DFT results

Task: estimate the PET-OMat-S (machine-learned potential) result for Rb2CuAuC4 (Pmmm, #47).
Answer: shear sound speed (polycrystalline) 1.866 km/s and Debye temperature from elastic constants 207.5 K

Task: estimate the optB86b-vdW result for AgFeSb (P4/nmm, #129).
Answer: magnetic moment 0.8 μ_B/atom

Task: estimate the PET-OMat-S (machine-learned potential) result for Cu2ZnSnS2Te2 (Fmm2, #42) (at 4 GPa).
Answer: volume 23 Å^3/atom

Q: What does HSE06 hybrid DFT give for Ba2AuO4 (I4/mmm, #139) (remark: without LO-TO splitting)?
A: The highest optical phonon frequency at Γ is 554 cm⁻¹.

Task: estimate the MS0 result for AGSe (AgGaSe2) (P-4m2, #115) (uniaxially strained by +2.4% along [110], zero transverse strain) (remark: doubtful: the gap is so narrow that the bands may be crossed or inverted).
Answer: computed Eg (direct) 0.086 eV
Experimentally, unstrained AgGaSe2 (I-42d) has a band gap of 1.7 eV (optical absorption edge).

Q: What does r2SCAN+D3(BJ) give for PoGa2Te4 (I4/m, #87)?
A: The lowest Γ-point phonon frequency excluding acoustic modes (imaginary reported as negative) is 65.88 cm⁻¹, the average ε∞ is 12.22 and the polarization-averaged long-wavelength refractive index is 3.496.

Q: What does HSE06 hybrid DFT give for NiAgIn4 (P4/mmm, #123)?
A: The volume is 22 Å^3/atom.

Task: estimate the HSE06 hybrid DFT result for Ca2LaLu (P4mm, #99).
Answer: Hill shear modulus 12.29 GPa, polycrystalline Young's modulus (Hill) 31.23 GPa, C11 43.49 GPa, C12 4.82 GPa, C13 19.81 GPa and C33 28.10 GPa

Q: What does HSE06 hybrid DFT give for CuAg (I4_1/amd, #141)?
A: The volume is 15 Å^3/atom.

Q: What does HSE06 hybrid DFT give for AgSc2Au (Fm-3m, #225)?
A: The volume is 20 Å^3/atom.

Q: What does SevenNet-l3i5 (machine-learned potential) give for Fe2RuCo3Ga6 (C2/m, #12) (remark: doubtful: the cell and its end members may not have kept one structure)?
A: The ΔH_mix relative to FeCoGa2 (P4/mmm) and RuCoGa2 (P4/mmm) is 14.58 meV per atom.

Q: What does HSE06 hybrid DFT give for Ti3ZnCo2 (P4/mmm, #123)?
A: The E_form is -0.1 eV/atom.

Q: What does DFT (PBEsol) give for BeHgSn2As4 (I-4, #82)?
A: The C44 is 40.80 GPa, the VRH Poisson's ratio is 0.282, the longitudinal sound velocity vl (polycrystalline) is 4.044 km/s, the shear sound speed (polycrystalline) is 2.229 km/s and the Debye temperature from elastic constants is 253.5 K.

Task: estimate the MS-B86bl result for calcium diazenide (CaN2) (I4/mmm, #139).
Answer: DOS near EF (about ±0.2 eV) 0.458 states/eV per atom and avg. Fermi velocity vF 5.257 10⁵ m/s

Q: What does r2SCAN+D3(BJ) give for Zr3SSe5 (P3m1, #156) (biaxial ε∥ = -1%, (0001) plane)?
A: The strain along the (0001) plane normal is 0.434 %.

Task: estimate the DFT (PBEsol) result for TiCu3 (I4/mmm, #139) (in the unit cell of TiAl3) (remark: without LO-TO splitting).
Answer: highest optical phonon frequency at Γ 178 cm⁻¹

Q: What does r2SCAN meta-GGA give for CrNb2CN2 (Immm, #71) (biaxial ε∥ = -3%, (010) plane)?
A: The longest Nb bond length in the first coordination shell is 2.227 angstrom and the strain along the (010) plane normal is 1.373 %.

Task: estimate the vdW-DF3-opt2 result for Hf3S3Se2Te (P3m1, #156).
Answer: E_form -1.4 eV/atom

Task: estimate the DFT (PBEsol) result for Heusler ZrNi2Sn.
Answer: DOS near EF (about ±0.2 eV) 0.579 states/eV per atom, avg. Fermi velocity vF 3.672 10⁵ m/s, direction-averaged ωp 3.966 eV and (ρλ)_avg over directions 13.41 10⁻¹⁶ Ω m²

Task: estimate the PBEsol+DMFT result for MgLaMn2Al (F222, #22).
Answer: maximum dynamically screened moment of a d shell in the paramagnetic state 1.648 Bohr magnetons, largest instantaneous d-shell magnetic moment 2.505 Bohr magnetons and mass enhancement factor 2.933

Task: estimate the SevenNet-l3i5 (machine-learned potential) result for SrRhF6 (R-3).
Answer: volume 17 Å^3/atom

Task: estimate the DFT-LDA result for beta-Sn3N4 (P63/m) (remark: doubtful: it includes the strain energy of another functional's geometry).
Answer: E_form 0.0 eV/atom

Q: What does SCAN+rVV10 give for PtNiS4 (C2/m)?
A: The DOS near EF (about ±0.2 eV) is 0.261 states/eV per atom.

Q: What does DFT (PBEsol) give for Ag5Sn2 (P4/mmm, #123)?
A: The DOS near EF (about ±0.2 eV) is 0.320 states/eV per atom.

Q: What does r2SCAN meta-GGA give for Sr3SiO (Imma, #74)?
A: The hole eff. mass (directional harmonic avg.) is 0.136 mₑ.

Q: What does PET-OMAD-S+D3(BJ) (machine-learned potential) give for Ga2SSe2 (Cc)?
A: The lowest Γ-point phonon frequency excluding acoustic modes (imaginary reported as negative) is 58.01 cm⁻¹.

Task: estimate the DFT-LDA result for LaRhAsO (P4/nmm, #129).
Answer: E_form -2.2 eV/atom

Task: estimate the HISS result for SrCdF4 (I4_1/a, #88).
Answer: lowest Γ-point phonon frequency excluding acoustic modes (imaginary reported as negative) 62.61 cm⁻¹

Task: estimate the DFT (PBEsol) result for cinnabar-type mercuric telluride (biaxial ε∥ = +1%, (11-20) plane).
Answer: volume 30 Å^3/atom
In experiments on unstrained HgTe (F-43m), the volume is 33.85 Å³/atom (diffraction).

Task: estimate the evGW@r2SCAN result for K3AuC4N4 (R3c, #161).
Answer: computed band gap Eg 7.9 eV

Q: What does r2SCAN meta-GGA give for GaAlBP3 (Imm2, #44)?
A: The E_form is -0.4 eV/atom.

Q: What does rev-vdW-DF2 give for W2Mo2Te5Se3 (Pm, #6)?
A: The hole eff. mass (directional harmonic avg.) is 1.305 mₑ and the ΔH_mix relative to WMoSe4 (P-6m2) and WMoTe4 (P-6m2) is 22.44 meV per atom.